Calculated properties

| compound | symmetry | system | method | volume per atom [Å3/atom] | measured |
|---|---|---|---|---|---|
| Hg3SSe2 | P3m1 | at 2 GPa | mBEEF | 27 | - |
| InGa2AlO6 | R-3 | +1.5% biaxial strain in the (0001) plane | r2SCAN+D3(BJ)-ATM | 11 | - |
| VInF3 | Pm-3m | -3% biaxial strain in the (111) plane | DFT-PBEsol | 14 | - |
| SeZn | R3m | - | DFT-PBEsol | 22 | SeZn (F-43m): volume 22.55 Å³/atom (diffraction) |
| InN4Sc3 | Pm-3m | uniaxially strained by -2% along [111] | MACE-MPA-0+D3(BJ) (machine-learned potential) | 11 | - |
| ScAgSe2 | P3m1 | - | DFT-PBEsol | 23 | - |
| KLiRbTe4V | I-4 | - | DFT (LDA) | 34 | - |
| Al3As2InSb2 | R3m | - | PET-OMAD-S (machine-learned potential) | 27 | - |
| SnTi | P63/mmc | - | TM | 21 | - |
| AgCsF4Rb2 | Imm2 | - | r2SCAN+D3(BJ) | 21 | - |
| GePtSn | F-43m | - | DFT-PBEsol | 20 | - |
| LaLuSSe | Cm | - | HSE12s | 24 | - |
| KH2N | P21/m | - | DFT-PBEsol | 13 | volume 13.86 Å³/atom (diffraction) |
| Ta10NiPt | C2/m | - | DFT (r2SCAN) | 17 | - |
| CdPbSe2 | P4/mmm | - | DFT (r2SCAN) | 26 | - |
| Mg2SeTe3Zn2 | R3m | - | hybrid DFT (HSE06) | 30 | - |
| AuGaMgSr | R3m | - | rVV10 | 26 | - |
| Al2Ga2P3Sb | R3m | - | hybrid DFT (HSE06) | 22 | - |
| Al3GaP3Sb | Cm | external pressure of 2 GPa | PET-OMat-S (machine-learned potential) | 22 | - |
| CsMg2P2Rb | P4mm | - | DFT-PBEsol | 27 | - |
| Nb5Ti | P-6m2 | - | hybrid DFT (HSE06) | 18 | - |
| L12 PdCu3 | Pm-3m | at 3 GPa | hybrid DFT (HSE06) | 13 | PdCu3 (Pm-3m) at ambient pressure: volume 12.56 Å³/atom (diffraction) |
| AlGeO3 | P-31m | at 10 GPa | optPBE-vdW | 11 | - |
| SeTe3Zn4 | R-3m | - | DFT-PBEsol | 22 | - |
| PbSe2Te3Zn4 | R3m | - | PET-MAD-S 1.6+D3(BJ) (machine-learned potential) | 29 | - |
| Be2S3SeZn2 | C2 | - | PET-OMAD-S (machine-learned potential) | 17 | - |
| Al5As2Sb3 | R3m | - | hybrid DFT (HSE06) | 27 | - |
| AlCu2Sn3 | Fmm2 | uniaxially strained by -3.6% along [010] | BEEF-vdW | 20 | - |
| GeNbTi | Pmmn | - | DFT (r2SCAN) | 17 | - |
| AlKSi | P63/mmc | - | revPBE0 | 29 | - |
| Cu2NaSe4V | P-42m | - | TM | 26 | - |
| Cd2SeTe | Pmmn | - | r2SCAN+SOC | 26 | - |